DFT (PBE) gives LaNaO6Sn2 [#225] (P = 5 GPa) a V/N of 13 Å^3/atom. MEAM (force field) gives CoNi [#74] a V/N of 11 Å^3/atom. DFT (PBE) predicts that Sn2InTaO6 [P4/mmm] has a V/N of 14 Å^3/atom. DFT (PBE) gives Na2ScTe2F [Cmmm] a V/N of 26 Å^3/atom. DFT (PBEsol) gives ordered GeTe0.25Se0.75 [#160] (P = 4 GPa) a V/N of 21 Å^3/atom. DFT (PBE) predicts that HfTi2N3 [I4/mmm] has a V/N of 10 Å^3/atom. DFT (PBE) gives NiPtSi4Zr2 [#6] (ε_biax = +1% in the (001) plane) a V/N of 15 Å^3/atom. DFT (PBEsol) predicts that Pb4C3Ge [P-4m2] has a V/N of 21 Å^3/atom. Stillinger-Weber (force field) gives ordered Hg0.8Zn0.2Se [#160] a V/N of 27 Å^3/atom. Experimentally, unstrained InGaO3 (P63/mmc) has a volume of 11.42 Å³/atom (diffraction). DFT (PBEsol) gives InGaO3 [R3c] (-1.6% biaxial strain in the (11-20) plane) a V/N of 11 Å^3/atom. Experimentally, unstrained HAlO2 (Pnma) has a volume of 7.38 Å³/atom (diffraction). SCAN gives HAlO2 [Pa-3] (+0.8% uniaxial strain along [001]) a V/N of 7 Å^3/atom. DFT (PBEsol) gives ordered Mg0.75Zn0.25Se [#156] a V/N of 25 Å^3/atom. MACE-MPA-0 (machine-learned potential) predicts that NiAs-type nickel bismuthide has a V/N of 20 Å^3/atom. DFT (r2SCAN) predicts that Hf2O8SiSn [#44] has a V/N of 11 Å^3/atom. DFT (PBEsol) predicts that GeTa3 [#221] has a V/N of 17 Å^3/atom. PET-OMat-S (machine-learned potential) gives MoWO6 [Amm2] (+1.6% biaxial strain in the (001) plane) a V/N of 15 Å^3/atom. DFT (PBEsol) predicts that KOs2S6 [#227] has a V/N of 23 Å^3/atom. DFT (PBEsol) predicts that thallium bismuth selenide (TlBiSe2) [#166] (ε_biax = +2% in the (0001) plane) has a V/N of 29 Å^3/atom. DFT (PBEsol) gives CdSeTe2Zn2 [#8] a V/N of 28 Å^3/atom. EAM (force field) predicts that CoFe6Ni5 [#123] has a V/N of 11 Å^3/atom. DFT (PBE) gives ordered Ga0.5Al0.5Sb [#156] a V/N of 30 Å^3/atom. DFT (r2SCAN) predicts that NaCl-type hafnium monocarbide has a V/N of 12 Å^3/atom. DFT (PBEsol) predicts that Al3As4In3N2 [#156] (P = 0.5 GPa) has a V/N of 21 Å^3/atom. DFT (r2SCAN) predicts that GaSbTi6 [#187] has a V/N of 17 Å^3/atom. PET-MAD-S 1.6 (machine-learned potential) predicts that ordered Hf0.25Ti0.75 [#44] (uniaxial [100] strain of -2.4%) has a V/N of 19 Å^3/atom. Experiment gives V2O5 (Pmmn) a volume of 12.91 Å³/atom (diffraction). PET-MAD-S 1.6 (machine-learned potential) gives vanadium(V) oxide (V2O5) [#139] a V/N of 15 Å^3/atom. PBE+D3(BJ) predicts that Al4AsP2Sb [#25] has a V/N of 23 Å^3/atom. In experiments on unstrained Li2SrTa2O7 (I4/mmm), the volume is 11.83 Å³/atom (diffraction). DFT (PBE) predicts that Li2SrTa2O7 [I4/mmm] (+1.2% biaxial strain in the (001) plane) has a V/N of 12 Å^3/atom. PET-MAD-S 1.6+D3(BJ) (machine-learned potential) predicts that SSeW [#8] (ε_biax = +1.6% in the (100) plane) has a V/N of 20 Å^3/atom. DFT (PBEsol) predicts that ordered Ga0.5Al0.5 [#166] (ε_biax = -3% in the (0001) plane) (remark: doubtful: the k-mesh, or the interpolation on it, may be too coarse) has a V/N of 17 Å^3/atom. DFT (PBE) predicts that ordered Ga0.6Al0.4N [#119] (uniaxial [001] strain of +1.5%) has a V/N of 11 Å^3/atom. In the lab, La (Fm-3m) shows a volume of 37.13 Å³/atom (diffraction). CHGNet 0.3.0 (machine-learned potential) predicts that fcc lanthanum [#225] has a V/N of 38 Å^3/atom.